Simulation summary

Experimentally, SnO2 (P42/mnm) has a volume of 11.92 Å³/atom (diffraction). According to rev-vdW-DF2, tetragonal rutile stannic oxide has a volume of 12.4 Å³/atom.